| Crystal | Symmetry | Case | Functional | Remark | Result | measured |
|---|---|---|---|---|---|---|
| VTe3 | P21/m | - | optPBE-vdW | - | average volume per atom 27.9 A^3/atom | - |
| (11-20)-oriented YCo2Zn surface | R3m | slab thickness = 6.0 Å | PBEsol+DMFT | - | long-time d-shell moment in the paramagnet (maximum over sites) 0.765 Bohr magnetons; largest equal-time local magnetic moment of any d shell 1.552 Bohr magnetons; QP mass enhancement 2.032 | - |
| Sr2H2BrI | P4mm | I_{Br}^0 center, 24-atom supercell, elemental reference states | HSE06 | doubtful: it includes the strain energy of another functional's geometry | ΔE_f 0.69 eV | - |
| SrPb3Ti4O12 | Amm2 | Al_{Pb} center (site 1 of 3), substituted fraction x = 1/6 | PBEsol | - | energy of substitution -1.20 eV | - |
| BeZnSe2 | - | (010)-cut slab, t_film ≈ 8 Å, surface ∥ parent {110}_cubic, outermost Se → Te | HSE06 | - | calculated minimum direct band gap 2.083 eV | - |
| delta-Al3Ni2 | - | Cu_{Al} center (6-fold site), substituted fraction x = 1/18 | PET-OMat-S (machine-learned potential) | - | energy of substitution 1.42 eV | - |
| thortveitite-type In2Si2O7 | - | - | r²SCAN | - | unit cell dimension a 6.657 Å; cell parameter along the b axis 8.645 Å; unit cell dimension c 4.716 Å | a = 6.626, b = 8.604, c = 4.707 Å (single crystal, 300 K, single-crystal X-ray diffraction, on the paper's own axes) |
| (010)-oriented Ti2Se3 surface | P2_1/m | slab thickness = 8.8 Å | PBEsol | - | electron work function 4.74 eV | - |
| Rh3NiAl2 | P4/mmm | - | r²SCAN | - | net spin moment 0.33 μB per atom | - |
| (001)-oriented BaZnSn2 surface | Cmcm | slab thickness = 7.1 Å | r²SCAN | - | mean NN distance 2.969 Å; film thickness measured between the outermost atomic centers 5.117 Å; minimum distance between any two atoms 2.693 Å | - |
| 1T-NbSe2 | P-3m1 | Zn substituting for Nb, 1 in 9 | GFN1-xTB (tight binding) | doubtful: it relaxed to a cell whose proportions differ from the given one's by over 8% | density of states N(E) averaged over approximately E_F ± 0.4 eV 0.949 states/eV per atom | - |
| Na5InO4 | Pmmn | - | r2SCAN+rVV10 | - | calculated minimum direct band gap 2.284 eV | - |
| WMo2Cr | F-43m | - | HSE06 | - | calculated band-gap energy 0.00 eV | - |
| Fe5W3B8 | C2 | - | OFR2 | doubtful: it includes the strain energy of another functional's geometry | mixing energy relative to WB and FeB in the I41/amd structure 64.70 meV/atom | - |
| (11-20)-oriented MgAcReO6 surface | P312 | slab thickness = 7.9 Å | HSEsol | - | valence band maximum below the vacuum level 7.33 eV | - |
| Cs2IrFCl5 | I4mm | - | r²SCAN | - | average volume per atom 29.5 A^3/atom | - |
| CoSi | C2/m | - | PET-OMat-S (machine-learned potential) | - | average volume per atom 11.9 A^3/atom | - |
| YbNi2Si2 | Fmmm | - | HSE06 | - | calculated band-gap energy 0.00 eV | - |
| Zr4SeS7 | R3m | - | r²SCAN | - | calculated band-gap energy 0.66 eV | - |
| Sc6ZnSe5 | C2/m | V_{Sc}^0 center (site 2 of 2), 36-atom supercell, elemental reference states | r²SCAN | - | ΔE_f 1.73 eV | - |
| B5N3P2 | Imm2 | C_{N} center (site 2 of 2), substituted fraction x = 1/21 | r2SCAN+D4 | doubtful: the cell isn't fully relaxed | energy of substitution 1.24 eV | - |
| InSb-IV | Cmcm | Se substituting for Sb (6-fold site), 1 in 12 | r²SCAN | doubtful: this method may have relaxed the cell to another structure than the given one | density of states N(E) averaged over approximately E_F ± 0.4 eV 0.384 states/eV per atom | - |
| MgY2Rh4P3 | C222 | Zr substituting for Y, 1 in 6 | r²SCAN | - | energy of substitution 0.82 eV | - |
| Ge7Si5C2 | R3m | - | LAK | doubtful: it includes the strain energy of another functional's geometry | formation energy from the elements 0.41 eV atom⁻¹ | - |
| (11-20)-oriented Pb4SnSeTe4 surface | R-3m | slab thickness = 4.5 Å | r²SCAN | - | calculated minimum direct band gap 1.404 eV | - |
| GdPdIn | P-62m | - | BEEF-vdW | - | net spin moment 2.37 μB per atom | - |
| (11-20)-oriented Ga5NP3As surface | R3m | slab thickness = 3.8 Å | LDA | - | electron affinity (EA) 3.75 eV | - |
| Mn2Fe5Ni7 | P4/mmm | Ag_{Ni} center (site 2 of 4), x_Ag = 14.3% | TM | - | density of states N(E) averaged over approximately E_F ± 0.4 eV 0.889 states/eV per atom; spin polarization near E_F -14.66 %; largest atomic spin magnetic moment 2.957 Bohr magnetons | - |
| L12 PtNi3 | - | Au_{Pt} center, substituted fraction x = 1/8 | r²SCAN | doubtful: the cells may be in different spin or electronic states, so their differences needn't come from the stated change | density of states N(E) averaged over approximately E_F ± 0.4 eV 1.065 states/eV per atom; spin polarization near E_F -70.54 %; net spin magnetisation per cell 22.38 Bohr magnetons; largest atomic spin magnetic moment 0.885 Bohr magnetons | - |
| Zn5S2Te3 | I-4m2 | - | PET-OMat-S (machine-learned potential) | - | modulus of rigidity (Hill average) 25.59 GPa; Young's modulus (Voigt–Reuss–Hill average) 65.78 GPa; stiffness matrix element C11 94.10 GPa; stiffness matrix element C12 21.69 GPa; stiffness matrix element C13 39.37 GPa; stiffness matrix element C33 70.11 GPa | - |
| K2CdGeSe4 | I-42m | (100) surface, 11.9 Å film | mBEEF | - | valence band maximum below the vacuum level 6.13 eV | - |
| Ba4AsSe2Cl | P2/m | Si_{As} center, substituted fraction x = 1/4 | LDA | doubtful: the moment doesn't fit the electron count, so bands are partly filled on this k-mesh | net spin magnetisation per cell 0.778 Bohr magnetons; largest atomic spin magnetic moment 0.408 Bohr magnetons | - |